Mo4TeSeS6, two-dimensional (2D) nanosheet
functional: GLLB-SC
average electron effective mass: 0.59 m_e

MgZnO2(11-20) surface (P3m1), 9.9 Å film
functional: PBE+D3(BJ)
remark: doubtful: it includes the strain energy of another functional's geometry
surface formation energy: 1.39 J m-2

GeSiC(11-20) surface (P3m1), 8.2 Å film
functional: DFT (PBEsol)
surface formation energy: 1.11 J m-2

Si2CGe (R3m)
functional: PET-MAD-S 1.6 (machine-learned potential)
volume per atom: 15.2 Å³ per atom

epsilon-Ti2N (P42/mnm), neutral N vacancy, 24-atom cell, Ti-rich
functional: PET-MAD-S 1.6 (machine-learned potential)
E_f: 0.35 eV

TaV5N6 (P-62m)
functional: r²SCAN+rVV10
density of states N(E) averaged over approximately EF ± 0.4 eV: 0.306 states/eV per atom

zinc-blende GaN (F-43m)
functional: DFT (PBE)
volume per atom: 11.8 Å³ per atom
expt.: GaN (P63mc): volume = 11.52 Å³/atom (diffraction)

defect chalcopyrite CdIn2Se4 (I-4)
functional: PET-OMAD-S (machine-learned potential)
Voigt–Reuss–Hill shear modulus: 16.06 GPa
Young's modulus (Voigt–Reuss–Hill average): 40.55 GPa
single-crystal elastic constant C11: 39.42 GPa
single-crystal elastic constant C12: 20.48 GPa
single-crystal elastic constant C13: 23.07 GPa
single-crystal elastic constant C33: 44.87 GPa

TaNbTe5Se3 (P1)
functional: DFT (r2SCAN)
density of states N(E) averaged over approximately EF ± 0.4 eV: 0.292 states/eV per atom
E_mix (ref. TaNbTe8 and TaNbSe8, both P422): -2.121 meV/atom

ZrVSe4 (Pc), (010) surface, 6.3 Å film
functional: DFT (PBEsol)
density of states N(E) averaged over approximately EF ± 0.2 eV: 0.520 states/eV per atom
near-EF spin polarization: 99.56 %
largest local spin magnetic moment μ_spin: 0.934 μB

alpha-Bi2O3 (P21/c), (010) surface, 8.1 Å film
functional: DFT (PBEsol)
CBM depth below vacuum: 2.68 eV

CoNiSi4 (R-3m)
functional: DFT (PBE)
lattice parameter a: 3.805 Å
lattice parameter c: 18.65 Å